Computed values

tetragonal GaNbO₄ in I-4, #82 by evGW0@PBEsol -> calculated E_g 7.3 eV
cubic PdSi₂ in Fm-3m, #225 by WC -> calculated E_g 0.0 eV
hexagonal HfNbCGa in P6₃mc, #186, on the lattice of HfNbCSn by DFT-HSE06 -> calculated E_g 0.0 eV
orthorhombic Y₃NbO₇ in Cmcm, #63 by DFT-HSE06 -> calculated E_g 4.5 eV
alpha-HgS, -0.8% biaxial strain in the (11-20) plane by r²SCAN+D3(BJ) -> calculated E_g 1.7 eV [experiment: unstrained HgS (red HgS, P3121): band gap 2.1 eV]
tetragonal MgZnPb₂As₄ in I-4, #82, +2.4% uniaxial strain along [100], other dimensions held by DFT (LDA) -> calculated E_g 0.0 eV
rhombohedral Na₂PbGeBr₆ in R3, #146, at 3 GPa by DD-PBE0 -> calculated E_g 3.3 eV
B20 NiSi in P2₁3, #198, -3% biaxial strain in the (001) plane, other dimensions held by DFT-HSE06 -> calculated E_g 0.0 eV [experiment: unstrained NiSi (Pnma): band gap 0 eV (metallic, no gap)]
baddeleyite-type NbNO in P2₁/c, #14, +1.5% biaxial strain in the (010) plane by DSH -> calculated E_g 3.0 eV [experiment: NbNO (P21/c): band gap 2.1 eV (film)]
MgSnAsSb in R3m by HSEsol+SOC -> calculated E_g 0.4 eV
trigonal HfZr₂Se₃Te₃ in P3m1, #156, at 3 GPa by HSEsol -> calculated E_g 0.0 eV
orthorhombic TaV₂Si₆ in C222, #21 by DFT-HSE06 -> calculated E_g 0.0 eV
tetragonal NaCuHgSnSe₄ in I-4, #82, +2.4% biaxial strain in the (110) plane by PBEsol+U -> calculated E_g 0.0 eV
LaLu2Ga2 in Fmmm by DFT-r2SCAN -> calculated E_g 0.0 eV
tetragonal CaInPd₂ in P4/mmm, #123 by mBEEF -> calculated E_g 0.0 eV
B1 HfN, +2.4% uniaxial strain along [111], other dimensions held by HISS+SOC -> calculated E_g 0.0 eV [experiment: unstrained HfN (Fm-3m): band gap 0 eV (a metal, no gap)]